Computed values

formula; space group; case; method; remark; result; lab value
TaWMoP3; P-6m2; P-6m2 order with 14% unlike pairs; DFT-PBEsol; -; "density of electronic states g(E) within roughly 0.4 eV on either side of the Fermi level 0.406 states/eV per atom; highest Gamma-point phonon wavenumber of the calculated cell 444.2 cm⁻¹; relative energy vs. P3m1 ordering -0.703 meV/atom"; -
Ho3CrB7; Cmcm; -; DFT-PBE; -; "cell length a 3.427 angstrom; unit cell dimension b 15.75 angstrom; unit cell dimension c 9.315 angstrom"; a = 3.422, b = 15.714, c = 9.303 Å (diffraction, on the paper's own axes)
Sc2Se2Te; -; sheet, +3.6% biaxial strain in its plane; PBE+SOC; -; CBM effective mass 1.14 m0; -
tetragonal Mg₆Zn₂CN; P4/mmm, no. 123; -; PET-OMat-S (machine-learned potential); -; volume 16 Å3/atom; -
trigonal BAl₇N₈; P3m1, no. 156; -; LAK; -; hole effective mass (harmonic mean over directions) 0.882 m0; -
trigonal Hf₂VSe₃Te₃; P3m1, no. 156; -; PBE+D3(BJ); -; formation energy from the elements -0.8 eV atom⁻¹; -
SrCaCu2Se4; P4/mmm; -; DFT-PBE; -; formation energy from the elements -0.9 eV atom⁻¹; -
MgZn2-type ScOs₂; -; +1% uniaxial strain along [1-100]; DFT-PBE; -; density of electronic states g(E) within roughly 0.4 eV on either side of the Fermi level 0.932 states/eV per atom; -
LuAuSn; F-43m; at 1 GPa; DFT-PBEsol; -; density of electronic states g(E) within roughly 0.2 eV on either side of the Fermi level 0.068 states/eV per atom; -
tetragonal Sr₂ZrRuO₆; P4/mmm, no. 123; -; DFT (LDA); -; "N(EF) 0.453 states/eV per atom; spin polarization near the Fermi level 16.37 %; maximum spin magnetic moment on a single atom 0.891 μB"; -
rhombohedral Li₇TaSe₆; R3, no. 146; -; HSE06@PBE; -; calculated direct gap Eg,dir 1.705 eV; -
tetragonal zirconia; -; -3.6% biaxial strain in the (110) plane, other dimensions held; DFT-PBE; -; CBM effective mass 0.75 m0; -
orthorhombic YHfC₄; Pmmm, no. 47; +1% biaxial strain in the (001) plane, other dimensions held; DFT-PBEsol; -; "density of electronic states g(E) within roughly 0.2 eV on either side of the Fermi level 0.208 states/eV per atom; strain energy 3.890 meV/atom; average in-plane stress (tensile positive) 6.195 GPa"; -
wurtzite CdO; P63mc; -; PET-OMat-S (machine-learned potential); without LO-TO splitting; highest-frequency Γ mode without LO–TO splitting 428 cm⁻¹; CdO (rocksalt, Fm-3m): highest zone-centre phonon = 262 cm⁻¹ (infrared measurements)
orthorhombic VNbO₄; Cmmm, no. 65; +0.8% biaxial strain in the (001) plane; DFT-PBEsol; -; net magnetic moment μ 0.3 Bohr magnetons per atom; -
trigonal Ga₃PAs₂; P3m1, no. 156; +0.5% biaxial strain in the (0001) plane; GFN1-xTB (tight binding); without LO-TO splitting; highest-frequency Γ mode without LO–TO splitting 311 cm⁻¹; -
Bi3SbSeTe5; Cm; +2% biaxial strain in the (100) plane, other dimensions held; PBE+D3(BJ); -; calculated Eg 0.2 eV; -
TiVO₄; -; freestanding sheet; WC; -; net magnetic moment μ 0.2 Bohr magnetons per atom; -
hexagonal TiReSi; P6̄2m, no. 189; +2% uniaxial strain along [0001]; DFT-PBE; -; calculated Eg 0.0 eV; -
Rb2Bi2Fe2O7; P-3m1; -; DFT-r2SCAN; -; net magnetic moment μ 0.0 Bohr magnetons per atom; -
cubic barium zirconate; Pm3̄m, no. 221; -; DFT-HSE06; -; calculated direct gap Eg,dir 4.929 eV; smallest direct gap = 4.89 eV (cubic perovskite, UV-visible transmittance)
rhombohedral TaZrSi₂; R3̄m, no. 166; -; DFT-r2SCAN; -; "N(EF) 0.551 states/eV per atom; mean Fermi velocity ⟨vF⟩ 5.211 10⁵ m/s"; -
tetragonal Ti₂Pt₂GeSi; P4̄m2, no. 115; -0.75% biaxial strain in the (001) plane; DFT-PBEsol; -; calculated Eg 0.9 eV; -
triclinic tungsten triselenide; P1̄, no. 2; -; DFT (LDA); -; volume 22 Å3/atom; -